First-principles data

Within r2SCAN, FeCo2 (I4/mmm) is found to have a cell volume per atom of 11.2 Å^3/atom.

Within r2SCAN, Ni7Si (Fm-3m) is found to have a cell volume per atom of 10.5 Å^3/atom.

Mn4FeGa (Cm) was studied in r2SCAN, where its cell volume per atom equals 13.5 Å^3/atom.

Ca7ZnGe16O40 (P1) was studied in HSE06, where its cell volume per atom equals 11.3 Å^3/atom.

Mn2GaB2 (Cmmm) was studied in r2SCAN, where its cell volume per atom equals 9.9 Å^3/atom.

Within r2SCAN, La2Pt3Sn5 (Cmc21) is found to have a cell volume per atom of 23.1 Å^3/atom.

Within r2SCAN, Sr4SiN4 (P-1) is found to have a cell volume per atom of 17.3 Å^3/atom.

Within r²SCAN+rVV10, AuSn5Se4 (I4/mmm) is found to have a cell volume per atom of 25.6 Å^3/atom.

K2ZrO3 (Pnma) was studied in r2SCAN, where its cell volume per atom equals 17.8 Å^3/atom. Experiment gives K2ZrO3 (Pnma) a volume of 18.20 Å³/atom (diffraction).

Y2Ge (P-62m) (treated as non-magnetic) was studied in r2SCAN, where its cell volume per atom equals 25.8 Å^3/atom.

Within r²SCAN+rVV10, Er5As4Se (Immm) is found to have a cell volume per atom of 23.3 Å^3/atom.

CrF3 (R-3c) was studied in r²SCAN+rVV10, where its cell volume per atom equals 11.3 Å^3/atom.

Within r2SCAN, Sr5Si2N6 (P212121) is found to have a cell volume per atom of 16.4 Å^3/atom.

Within r²SCAN+rVV10, LaSi2P6 (Cmc21) is found to have a cell volume per atom of 20.8 Å^3/atom.

Within r²SCANh, Ba15FeP48 (P1) is found to have a cell volume per atom of 25.2 Å^3/atom.

CuTa3O8 (C2/m) was studied in r²SCAN+rVV10, where its cell volume per atom equals 17.0 Å^3/atom.

Within HSE06, SrPdF4 (I4/mcm) is found to have a cell volume per atom of 15.3 Å^3/atom.

Within r2SCAN, Zr10In3Sb3 (P-62m) is found to have a cell volume per atom of 22.7 Å^3/atom.

Sc3C (P-3m1) was studied in r²SCAN+rVV10, where its cell volume per atom equals 19.5 Å^3/atom.

NbMo4 (C2/m) was studied in r2SCAN, where its cell volume per atom equals 16.1 Å^3/atom.

Tm2Si2O7 (C2/m) was studied in r2SCAN, where its cell volume per atom equals 12.6 Å^3/atom. Experimentally, Tm2Si2O7 (C2/m) has a volume of 12.69 Å³/atom (293 K, diffraction).

CeCo3B2 (P6/mmm) was studied in r2SCAN, where its cell volume per atom equals 11.0 Å^3/atom. Experiment gives it a volume of 11.23 Å³/atom (diffraction).

Cr3Si-type Nb3Pt was studied in r2SCAN, where its cell volume per atom equals 17.3 Å^3/atom. Measurements on it find a volume of 17.16 Å³/atom (diffraction).

Within r2SCAN, AgCuS (Cmcm) is found to have a cell volume per atom of 18.3 Å^3/atom. In the lab, AgCuS (Cmcm) shows a volume of 18.00 Å³/atom (diffraction).

Within r2SCAN, ReTeSe (P-1) is found to have a cell volume per atom of 24.7 Å^3/atom.

NbV3O10 (P-4m2) was studied in r²SCAN+rVV10, where its cell volume per atom equals 12.8 Å^3/atom.

Zn4Fe4Rh3VO16 (C2/m) was studied in HSE06, where its cell volume per atom equals 10.8 Å^3/atom.

Within r2SCAN, Mn5Ir2 (C2/m) is found to have a cell volume per atom of 14.0 Å^3/atom.

Within r2SCAN, AgAsO3 (R-3) is found to have a cell volume per atom of 11.9 Å^3/atom. Experimentally, AgAsO3 (Pca21) has a volume of 13.57 Å³/atom (diffraction).

Within B3LYP, La7CeAg8O16 (R-3m) is found to have a cell volume per atom of 20.0 Å^3/atom.

Within r²SCAN+rVV10, LuAP (LuAlO3) is found to have a cell volume per atom of 9.8 Å^3/atom.

Within r2SCAN, Mg2Al2Po5 (P-3m1) is found to have a cell volume per atom of 33.4 Å^3/atom.